formula & space group & experiment & theory & mean atomic volume [Å^3/atom] \\
\hline
Li$_{4}$Ag$_{2}$PbBi & R3m & - & PET-OMAD-S (machine-learned potential) & 18.6 \\
In2S3 & R-3c & volume = 21.83 Å³/atom (diffraction) & PBEsol & 21.9 \\
MgSiO3 & R3c & MgSiO3 (Pbca): volume = 10.40 Å³/atom (diffraction) & PBE & 8.7 \\
ordered AgGaSe$_{0.5}$S$_{1.5}$ & C2 & - & PET-MAD-S 1.6 (machine-learned potential) & 22.3 \\
ordered Sn$_{0.25}$Ge$_{0.75}$S$_{0.25}$Se$_{0.75}$ & R3m & - & rev-vdW-DF2 & 23.4 \\
ordered Al$_{0.25}$Sc$_{0.5}$Ga$_{0.25}$N & I4/mmm & - & PBEsol & 10.2 \\
ordered Hf$_{0.5}$Ti$_{0.5}$Si$_{2}$ & P2$_{1}$/m & - & PBEsol & 14.9 \\
Rb$_{3}$AuGe$_{4}$ & Pmmn & volume = 32.68 Å³/atom (diffraction) & MACE-MPA-0 (machine-learned potential) & 34.0 \\